crystal; symmetry; system; theory; remark; result; experiment
O₂PbSTi; P4/mmm, no. 123; -; RPBE; -; computed smallest direct gap 0.439 eV; -
Al₂NbRu₄Ti; P4/mmm, no. 123; -; DFT-PBEsol; -; "density of states within about 0.2 eV of the Fermi level 0.622 states/eV per atom; shear modulus (Hill average) 111.1 GPa; Young's modulus (Hill average) 288.5 GPa; elastic constant C11 385.6 GPa; elastic constant C12 165.6 GPa; elastic constant C13 165.4 GPa"; -
Sn6C5; C2/m; -; PET-OMat-S (machine-learned potential); -; bulk modulus 90 GPa; -
dibismuth tritelluride; -; two-dimensional crystal, +2% in-plane biaxial strain; SCAN; -; ionization energy 5.63 eV; -
Ba₂O₆SnTi; P4/mmm, no. 123; +3% [100] uniaxial strain; revPBE; doubtful; hole mass (harmonic mean over directions) 1.180 m_e; -
InN; F-43m; -1.5% biaxial strain in the (001) plane; PET-OMAD-S+D3(BJ) (machine-learned potential); -; "energy relative to the unstrained cell 2.961 meV/atom; mean in-plane stress, positive in tension -2.098 GPa"; -
ordered SnS₀.₅Se₀.₅; P4/nmm, no. 129; -; SevenNet-l3i5 (machine-learned potential); -; volume 26.4 Å³/atom; -
ordered AlP₀.₅Sb₀.₅; R3m, no. 160; (101̄0) in-plane biaxial strain of -1.5%; DFT-PBEsol; -; lowest optical phonon at the zone centre (negative if imaginary) 63.01 cm⁻¹; -
ordered MgSe₀.₅Te₀.₅; R3m, no. 160; -; MACE-MPA-0 (machine-learned potential); -; volume 30.6 Å³/atom; -
dhcp aluminium; -; (0001) in-plane biaxial strain of +3%; DFT-r2SCAN; -; "density of states within about 0.2 eV of the Fermi level 0.377 states/eV per atom; mean Fermi velocity 13.56 10⁵ m/s; energy relative to the unstrained cell 14.43 meV/atom; mean in-plane stress, positive in tension 3.891 GPa"; -
AlN₆Sc₄Y; C2, no. 5; -; PET-OMAD-S (machine-learned potential); without LO-TO splitting; top optical phonon 662 cm-1; -
magnesium germanium nitride; P3m1, no. 156; -2.25% biaxial strain in (0001), no Poisson relaxation; PBE0; -; computed smallest direct gap 2.381 eV; MgGeN2 (Pna21): band gap 4.28 eV (film, optical transmittance)